{"compound": "γ-orthorhombic boron", "expt.": "band gap = 2.1 eV (near-infrared and optical absorption edge)", "method": "HSE", "computed band gap [eV]": 2.21}
{"compound": "Hg2SiSe2S2", "space_group": "C2", "method": "HSE", "computed band gap [eV]": 1.75}
{"compound": "ZrHfSb", "space_group": "I4/mmm", "method": "r²SCAN", "computed band gap [eV]": 0.00}
{"compound": "ordered Na0.8Li0.2F", "space_group": "Immm", "method": "r²SCAN", "computed band gap [eV]": 7.51}
{"compound": "Bi2O3", "space_group": "P-3m1", "expt.": "Bi2O3 (α): band gap = 2.85 eV (indirect)", "method": "HSE", "computed band gap [eV]": 1.98}
{"compound": "α-lithium gallate", "expt.": "LiGaO2 (Pna21): band gap = 5.2 eV", "method": "HSE", "computed band gap [eV]": 5.92}
{"compound": "α-boron suboxide", "method": "HSE", "computed band gap [eV]": 2.81}
{"compound": "Ba5Cr5O14", "space_group": "P-3m1", "method": "HSE", "computed band gap [eV]": 1.93}
{"compound": "chalcopyrite CuGaS2", "space_group": "I-42d", "expt.": "band gap = 2.38 eV (chalcopyrite, 298 K)", "method": "r²SCAN", "computed band gap [eV]": 1.25}
{"compound": "Y5Ni2Bi", "space_group": "I4/mcm", "method": "r²SCAN", "computed band gap [eV]": 0.00}
{"compound": "BaMgH4", "space_group": "Cmcm", "method": "HSE", "computed band gap [eV]": 3.28}
{"compound": "calcium orthostannate", "space_group": "Pbam", "expt.": "band gap = 5.05 eV", "method": "r²SCAN", "computed band gap [eV]": 3.52}
{"compound": "MoMg3N4", "space_group": "I-42m", "method": "r²SCAN", "computed band gap [eV]": 2.93}
{"compound": "TaNaRb2Se4", "space_group": "Fddd", "method": "GW (G0W0 from HSE06)", "computed band gap [eV]": 3.86}
{"compound": "Al4CoGd", "space_group": "Cmcm", "method": "r²SCAN", "computed band gap [eV]": 0.00}
{"compound": "MnNdSi2", "space_group": "Cmcm", "method": "r²SCAN", "remark": "4f levels left out", "computed band gap [eV]": 0.00}
{"compound": "SnWO4", "space_group": "Pnna", "expt.": "band gap = 1.7 eV (α (orthorhombic), indirect, approximate)", "method": "HSE", "computed band gap [eV]": 2.11}
{"compound": "chalcopyrite lithium thioindate", "space_group": "I-42d", "expt.": "LiInS2 (Pna21): band gap = 3.56 eV (295 K, optical transmittance)", "method": "r²SCAN+rVV10", "computed band gap [eV]": 2.69}
{"compound": "CaRbAs", "space_group": "P4/nmm", "method": "r²SCAN+rVV10", "computed band gap [eV]": 1.87}
{"compound": "BeY2CaO5", "space_group": "Pna21", "method": "HSE", "computed band gap [eV]": 5.76}
{"compound": "Al2TiSi", "space_group": "I4/mmm", "method": "r²SCAN", "computed band gap [eV]": 0.00}
{"compound": "VLa3O6", "space_group": "Cmc21", "method": "r²SCAN+U", "computed band gap [eV]": 1.38}
{"compound": "ZnCd2Se3", "space_group": "Imm2", "expt.": "ZnCd2Se3 (alloy, P63mc): band gap = 1.99 eV (295 K, photoluminescence)", "method": "r²SCAN+rVV10", "computed band gap [eV]": 1.18}
{"compound": "Mg2GeO4", "space_group": "Fd-3m", "expt.": "Mg2GeO4 (spinel, Fd-3m): optical gap = 5.1 eV (film, spectroscopic ellipsometry)", "method": "r²SCANh", "computed band gap [eV]": 5.15}